First-principles data

| Crystal | Symmetry | Case | Method | Remark | Result | measured |
|---|---|---|---|---|---|---|
| MnFeHfGe2 | No. 119 | - | PBEsol | - | lowest optical phonon frequency at Γ (imaginary shown as negative) 101.0 cm^-1 | - |
| Pu | No. 70 | - | r2SCAN | doubtful | lowest optical phonon frequency at Γ (imaginary shown as negative) 120.4 cm^-1 | - |
| MgCu2I4 | I-42m | - | GFN1-xTB (tight binding) | - | lowest optical phonon frequency at Γ (imaginary shown as negative) 55.10 cm^-1 | - |
| Fe2CrCSn | No. 123 | - | PBEsol | - | lowest optical phonon frequency at Γ (imaginary shown as negative) 100.2 cm^-1 | - |
| LiFe3C | Pm-3m | - | PBEsol | - | lowest optical phonon frequency at Γ (imaginary shown as negative) 88.43 cm^-1 | - |
| Sr2AuP | No. 160 | - | N12 | - | lowest optical phonon frequency at Γ (imaginary shown as negative) 54.18 cm^-1 | - |
| HfZrAl4 | No. 216 | - | PET-OMAD-S (machine-learned potential) | - | lowest optical phonon frequency at Γ (imaginary shown as negative) 130.6 cm^-1 | - |
| CuAsN2 | No. 122 | - | PBEsol+D3 | - | lowest optical phonon frequency at Γ (imaginary shown as negative) 83.46 cm^-1 | - |
| In2GaAlSb4 | No. 38 | - | r2SCAN | - | lowest optical phonon frequency at Γ (imaginary shown as negative) 35.17 cm^-1 | - |
| RbMg4PAs2 | P4/mmm | - | AM05 | - | lowest optical phonon frequency at Γ (imaginary shown as negative) 34.32 cm^-1 | - |
| rock-salt TlCl | - | -1% biaxial strain in the (110) plane | GAM | - | lowest optical phonon frequency at Γ (imaginary shown as negative) 65.01 cm^-1; mean high-frequency relative permittivity 3.806; long-wavelength index of refraction (isotropic average) 1.951 | unstrained TlCl (Pm-3m): electronic permittivity = 4.76 (293 K), refractive index = 2.247 (at 589 nm, 298 K) |
| Pu2Pt2Pb | No. 127 | - | PBEsol | - | lowest optical phonon frequency at Γ (imaginary shown as negative) 51.98 cm^-1 | - |